Compound; observed; Method; max. atomic moment [μB]; Saturation magnetisation μ_0M_s [T]; E(lowest non-FM order) − E(FM) [meV per magnetic atom]
GdFeO3-type YTiO3; ordered moment = 0.77 μB (powder, for Ti, low temperature, neutron diffraction), saturation moment per atom = 0.166 μB (single crystal); r²SCAN+U; 0.68; 0.20; 5